Computed values

crystal, symmetry, system, theory, remark, result, expt.
Co4Cu8Fe, C2/m, at 8 GPa, PBEsol, -, cell volume per atom 10.6 Å3/atom, -
Ni4Pt3, Immm, spins ferromagnetic, r²SCAN, -, ΔH_f -0.12 eV/atom, -
S6Se4Sn3Zr2, P3m1, -, r2SCAN+D3(BJ), -, electron band mass 0.58 m_e, -
CsHS, P21/m, on the lattice of CsHSe, r²SCAN, -, electron band mass 0.41 m_e, -
MgMoN2, P-6m2, -, PBEsol, -, cell volume per atom 9.9 Å3/atom, "MgMoN2 (P63/mmc): volume 9.68 Å³/atom (298 K, diffraction)"
CdLiYb, P-6m2, -, MACE-MPA-0 (machine-learned potential), -, lowest optical phonon frequency at Γ (imaginary shown as negative) 43.72 cm-1, -
HgMg2S4Zn, Cm, -, MACE-MPA-0 (machine-learned potential), -, K_0 58 GPa, -
Co3Pd2, P-3m1, -, PBEsol+DMFT, -, largest long-lived d-shell local moment in the paramagnetic state 1.233 μB; largest equal-time local magnetic moment of any d shell 1.775 μB; mass enhancement m*/m 2.445, -
Br6HfTi, Fm-3m, -, r²SCAN, not the ground state, ΔH_f -1.47 eV/atom, -
AlIn3P2Sb2, P3m1, +1% biaxial strain in the (10-10) plane, LAK, -, ΔE vs. the undeformed cell 1.501 meV/atom; mean biaxial stress (tension positive) 0.958 GPa, -
orthorhombic FeS2, -, +2.4% uniaxial strain along [010], TPSS, -, electron band mass 1.58 m_e, -
Ta3Nb2VAs3P3, C2, +1.5% uniaxial strain along [001], PBEsol, -, cell volume per atom 16.1 Å3/atom, -
Mg3Te4Y, Cmmm, +3% biaxial strain in the (001) plane, PET-MAD-S 1.6 (machine-learned potential), -, cell volume per atom 28.7 Å3/atom, -
Pd3Pt3V2, Fmmm, -, MACE-MPA-0 (machine-learned potential), -, ΔH_f -0.35 eV/atom, -
Ga2LaZn4, Cmmm, at 20 GPa, PBEsol, -, DOS near E_F (about ±0.2 eV) 0.251 states/eV per atom, -
S2Se4TiZr2, P3m1, at 0.5 GPa, rVV10, -, K_0 40 GPa, -
Ag2SSe3SiZn, Cm, on the lattice of Ag2CdSiSSe3, HSE06, -, calculated E_g^dir 1.358 eV, -
Al3BP4, R3m, -, PBEsol, -, cell volume per atom 18.2 Å3/atom, -
WMo2S5Te, P3m1, -, rev-vdW-DF2, -, K_0 55 GPa, -
AgCo, P4/mmm, -, PBEsol, -, calculated energy band gap 0.00 eV, -
As2GaIn3P2, Cmm2, -, r²SCAN, -, cell volume per atom 25.6 Å3/atom, -
Ti2Ge, I4/mcm, -, HSE12, -, calculated energy band gap 0.00 eV, -
MnCo3Pd, Imm2, -, r²SCAN, -, DOS near E_F (about ±0.2 eV) 0.777 states/eV per atom; spin polarisation near the Fermi level -52.42 %; largest local magnetic moment (spin contribution) 3.115 μB, -
Co6GeV, P4/mmm, "-1.5% biaxial strain in the (001) plane, other dimensions held", TASK, doubtful, DOS near E_F (about ±0.2 eV) 1.088 states/eV per atom; spin polarisation near the Fermi level -66.26 %; largest local magnetic moment (spin contribution) 1.648 μB, -